Simulation summary

According to WC, the (001) surface of rock-salt TaC [Fm-3m] (6.7 Å film) has a workfunction of 3.61 eV. As measured, it has a work function of 4.3 eV ((001) face, experiment quoted from Aizawa).